DFT results

formula & symmetry & functional & remark & result & measured \\
\hline
Zn14Pd3Ba2 & R3m, No. 160 & DFT (r2SCAN) & - & total magnetic moment per atom 0.0 μ_B/atom & - \\
CsLiMgSn & Pmn21 & DFT (r2SCAN) & - & total magnetic moment per atom 0.0 μ_B/atom & - \\
HfTiMn4Rh6 & C2/m & DFT (r2SCAN) & - & total magnetic moment per atom 1.5 μ_B/atom & - \\
NaNiAs & P63/mmc & DFT (r2SCAN) & - & bulk modulus B_0 53 GPa & - \\
mercuric iodide (HgI2) & I-43m, No. 217 & DFT (r2SCAN) & - & formation enthalpy -0.3 eV/atom & HgI2 (red α, tetragonal, P42/nmc): formation enthalpy = -105.4 kJ/mol \\
S3O4Cl4 & P1, No. 1 & rev-vdW-DF2 & - & formation enthalpy -0.7 eV/atom & - \\
Ti3Ta2Ge3 & P63/mcm & DFT (r2SCAN) & - & theoretical bandgap 0.0 eV & - \\
Rb2(N3)I & P4/mbm & rev-vdW-DF2 & - & formation enthalpy -0.7 eV/atom & - \\
Cr4NaO2N3 & R-3m, No. 166 & DFT (r2SCAN) & - & V/N 9 Å3/atom & - \\
PtV2 & I4/mmm, No. 139 & DFT (r2SCAN) & - & total magnetic moment per atom 0.0 μ_B/atom & - \\
NaRbGeF6 & F-43m, No. 216 & r2SCAN+rVV10 & - & calculated density 3.58 g/cc; formation energy ΔE_cp relative to the most competing phases 28 meV per atom; cohesive energy E_c 4.24 eV/atom & - \\
Pt2CsO3 & P-3m1, No. 164 & hybrid DFT (HSE06) & - & theoretical bandgap 2.4 eV & - \\
rock-salt SrS & Fm-3m & hybrid DFT (HSE06) & - & bulk modulus K at the HSE06 level 52 GPa; elastic shear modulus μ at the HSE06 level 35 GPa; HSE06 Young's modulus 85 GPa & bulk modulus = 58 GPa (powder) \\
YLa3O6 & Pm, No. 6 & DFT (r2SCAN) & - & m_h* along the heaviest direction 8.25 mₑ; valence-band DOS effective mass 4.25 mₑ; separation ΔE between the top valence band and the next lower band at the hole band edge 0.34 eV; minimum energy spacing between the highest and second-highest valence bands near the band edge 0.13 eV & - \\
ErKS2 & R-3m, No. 166 & r2SCAN+rVV10 & 4f moments left out & total magnetic moment per atom 0.0 μ_B/atom & - \\
FeNi3O4 & I4/mmm, No. 139 & r2SCAN+rVV10 & - & formation enthalpy -1.1 eV/atom & - \\